First-principles data

ReLaBa2O6 (I4/m, tetragonal) by r2SCAN meta-GGA -> volume 15.8 Å³/atom
Ru2TaSi (Fm-3m) by r2SCAN meta-GGA -> volume 14.2 Å³/atom
ZnPt5Mg6 (P2/m, monoclinic) by r2SCAN meta-GGA -> volume 15.7 Å³/atom
Y5Tl3O12 (P6_3mc, hexagonal) by HSE06 hybrid DFT -> volume 14.8 Å³/atom
Heusler SnTiFe2 by r2SCAN+rVV10 -> volume 14.2 Å³/atom [expt.: volume = 14.01 Å³/atom (diffraction)]
BaPbSeIF (P4/nmm) by optB86b-vdW -> volume 30.9 Å³/atom
HfScLi2N3 (P2_1/m, monoclinic) by r2SCAN meta-GGA -> volume 10.3 Å³/atom
Ta6Ca4O19 (I23, cubic) by r2SCAN meta-GGA -> volume 13.7 Å³/atom
ZrLi2O3 (Cmcm, orthorhombic) by r2SCAN meta-GGA -> volume 9.9 Å³/atom
Ni9Co12Te4 (Pmm2, orthorhombic) by r2SCAN meta-GGA -> volume 13.6 Å³/atom
Ga3ScO6 (P-1, triclinic) by HSE06 hybrid DFT -> volume 11.2 Å³/atom
Rh2LaAs (Pnma, orthorhombic) by r2SCAN+rVV10 -> volume 18.5 Å³/atom
GeNb2Mo4S12 (Pnnm, orthorhombic) by r2SCAN meta-GGA -> volume 19.6 Å³/atom
Ba3Ca4H12BrCl (P-6) by r2SCAN meta-GGA -> volume 16.4 Å³/atom
Ba5Zr4O12 (I4/mmm) by r2SCAN meta-GGA -> volume 16.2 Å³/atom
Zn3MgO4 (R3m, rhombohedral) by r2SCAN+rVV10 -> volume 11.7 Å³/atom